We ran B1WC on GaAlSb2 in Pmm2 and found that its calculated min. direct gap is 1.265 eV.
We ran GGA-PBEsol on orthorhombic LaInHgTe3 in #63 and found that its V/N is 32 Å³ per atom.
When CuAl3As2Se2 in P-4m2 is calculated with GGA-PBEsol, the V/N is 22 Å³ per atom.
When C28H20N2O2S2 in P21/c (at 2 GPa) is calculated with HSE06+D3(BJ), the calculated band-gap energy is 1.7 eV.
When hexagonal YTi3N4 in #194 is calculated with GGA-PBEsol, the DOS near EF (about ±0.4 eV) is 0.365 states/eV per atom, the GH is 175.2 GPa, the Young's modulus (Voigt–Reuss–Hill average) is 428.5 GPa, the elastic tensor component C11 is 472.5 GPa, the elastic tensor component C12 is 131.7 GPa and the elastic tensor component C13 is 156.1 GPa.
When trigonal Co6IrGe4 in #156 is calculated with HSE06 (remark: doubtful), the V/N is 13 Å³ per atom.
We ran OFR2 on TaCoSn in P-62m (remark: doubtful: it includes the strain energy of another functional's geometry) and found that its heat of formation is 0.0 eV per atom.
When monoclinic Bi3SbSe2Te4 in #6 is calculated with r²SCAN+D3(BJ) (remark: doubtful), the extinction coefficient κ (λ = 589 nm) is 2.947.
We ran TASK on tetragonal ordered In0.5Ga0.375Al0.125Sb in #115 and found that its E_onset (α = 10 μm⁻¹) is 1.819 eV, its reflectance (589 nm) is 36.88 %, its n at 589 nm is 3.952 and its extinction coefficient κ (λ = 193 nm) is 2.413.
We ran LDA (VWN) on InSeBr in P3m1 and found that its calculated min. direct gap is 1.485 eV.
We ran r²SCAN on orthorhombic lutetium nickelate in #62 and found that its distance from nickel to the furthest atom in its first coordination sphere is 1.989 Å.
We ran HSE06 on rhombohedral CsNaTlBi in #160 and found that its calculated min. direct gap is 1.150 eV.
We ran PET-MAD-S 1.6 (machine-learned potential) on tetragonal GaAl4N2As3 in #119 and found that its elastic tensor component C44 is 76.26 GPa, its Hill-averaged Poisson ratio is 0.256, its Vickers hardness predicted by an empirical model is 8.941 GPa, its polycrystalline longitudinal elastic wave velocity vl is 6.535 km/s, its transverse elastic wave velocity in the polycrystal is 3.744 km/s and its Debye characteristic temperature from elastic data is 482.4 K.
When rhombohedral LaPt4ZnGa2 in #166 is calculated with PET-OMat-S (machine-learned potential), the incompressibility is 125 GPa.
We ran r²SCAN on rhombohedral ordered Mg0.5Hg0.5S0.25Se0.75 in #160 (+1.5% uniaxial strain along [1-100], other dimensions held) and found that its calculated min. direct gap is 0.386 eV.
Experiment gives SrNiO2 (Cmcm) a volume of 14.34 Å³/atom (diffraction). When infinite-layer SrNiO2 is calculated with r²SCAN, the V/N is 13 Å³ per atom.